Calculations on Co2Ru (#164) with WC (remark: not the ground state) yield a total magnetic moment per atom of 0.9 μ_B/atom. With WC, we obtain for MnI2 (P-3m1) (remark: not the ground state) a total magnetic moment per atom of 1.7 μ_B/atom. With PBEsol, we obtain for the (110) surface of FeMnNiPd (#99) (thickness t = 5.7 Å) a total magnetic moment per atom of 2.0 μ_B/atom. With LDA, we obtain for an ultrathin sheet of Cr2S5Si2Te (remark: not the ground state) a total magnetic moment per atom of 0.6 μ_B/atom. Calculations on a thin (100)-oriented layer of O2V (thickness ~9 Å, S replacing the outermost O atoms) with PBE yield a total magnetic moment per atom of 0.3 μ_B/atom. Calculations on FeMnO2 (#141) with LDA (VWN) yield a total magnetic moment per atom of 2.1 μ_B/atom. With PBE, we obtain for the (11-20) surface of Fe2SeTe (#187) (thickness t = 4.0 Å) a total magnetic moment per atom of 1.8 μ_B/atom. Calculations on a thin (11-20)-oriented layer of CrNiTe2 (film thickness ~8 Å) with LDA yield a total magnetic moment per atom of 0.7 μ_B/atom. With revPBE, we obtain for fcc Co a total magnetic moment per atom of 1.7 μ_B/atom. Measurements on it find a saturation moment per atom of 1.7 μB (close-packed cubic). With PBE, we obtain for the (110) surface of B2Co3Ni (#42) (thickness t = 3.6 Å) a total magnetic moment per atom of 0.6 μ_B/atom. Calculations on a thin (110)-oriented layer of CoFe (film thickness ~12 Å) with PBE yield a total magnetic moment per atom of 2.2 μ_B/atom. With LDA, we obtain for MnS2Zn (#123) a total magnetic moment per atom of 1.0 μ_B/atom. Calculations on the (110) surface of BFeNi (#69) (thickness t = 7.1 Å) with r2SCAN yield a total magnetic moment per atom of 0.9 μ_B/atom. Calculations on the (10-10) surface of CrPtSb2 (#164) (thickness t = 10.7 Å) with PBE yield a total magnetic moment per atom of 0.8 μ_B/atom. Calculations on CsMn2P2 (#139) with revPBE yield a total magnetic moment per atom of 0.7 μ_B/atom. Calculations on Fe2Ga4Ge4MoW (#121) with r2SCAN yield a total magnetic moment per atom of 0.5 μ_B/atom. Calculations on TiNbO4 (I-4m2) with PBEsol yield a total magnetic moment per atom of 0.1 μ_B/atom. Calculations on a thin (100)-oriented layer of CoPd (slab thickness ca. 8 Å, Miller indices {110} in the underlying cubic lattice, Ir substitution at the outermost Pd positions) with r2SCAN yield a total magnetic moment per atom of 1.4 μ_B/atom. Calculations on the (100) surface of AlB2Fe2 (#65) (thickness t = 5.8 Å) with PBEsol yield a total magnetic moment per atom of 0.5 μ_B/atom. Calculations on a thin (100)-oriented layer of CuNi (slab thickness ca. 8 Å, Miller indices {111} in the underlying cubic lattice, Ag substitution at the outermost Cu positions) with WC (remark: doubtful) yield a total magnetic moment per atom of 0.1 μ_B/atom. Calculations on spinel CdCr2Se4 (Fd-3m) with LDA yield a total magnetic moment per atom of 0.9 μ_B/atom. When it is measured, the saturation moment per atom is 0.8543 μB (magnetometry). With r2SCAN, we obtain for CoFe2O4 (Fd-3m) a total magnetic moment per atom of 1.4 μ_B/atom. Experiment gives it a saturation moment per atom of 0.529 μB (spinel, 0 K). With WC, we obtain for MnZn (#221) a total magnetic moment per atom of 1.4 μ_B/atom. With LDA, we obtain for the (110) surface of Heusler GeMnNi2 (#225) (thickness t = 8.2 Å) a total magnetic moment per atom of 1.1 μ_B/atom.